Computed values

Within G0W0 from r²SCAN, jacobsite (Mn ferrite) (start: r²SCAN) is found to have a fundamental gap from single-shot GW on top of r²SCAN of 1.29 eV, a smallest same-spin direct gap from G0W0 on top of r²SCAN of 1.29 eV, an exchange splitting of the conduction band minimum from G0W0 on top of r2SCAN of 2.10 eV and a spin splitting ΔE_VBM (G₀W₀/r²SCAN) of 0.57 eV. Experiment gives MnFe2O4 (Fd-3m) a band gap of 1.5 eV (nanostructure, 6 nm, diffuse reflectance).

Within G0W0 from r²SCAN, rock-salt CoO in Fm-3m (start: r²SCAN) is found to have a fundamental gap from single-shot GW on top of r²SCAN of 2.01 eV, a smallest same-spin direct gap from G0W0 on top of r²SCAN of 2.58 eV, an exchange splitting of the conduction band minimum from G0W0 on top of r2SCAN of 0.00 eV and a spin splitting ΔE_VBM (G₀W₀/r²SCAN) of 0.00 eV.

LaCuO3 in R-3c (start: r²SCAN) was studied in G0W0 from r²SCAN, where its fundamental gap from single-shot GW on top of r²SCAN equals 1.16 eV, its smallest same-spin direct gap from G0W0 on top of r²SCAN equals 1.64 eV, its exchange splitting of the conduction band minimum from G0W0 on top of r2SCAN equals 0.00 eV and its spin splitting ΔE_VBM (G₀W₀/r²SCAN) equals 0.00 eV.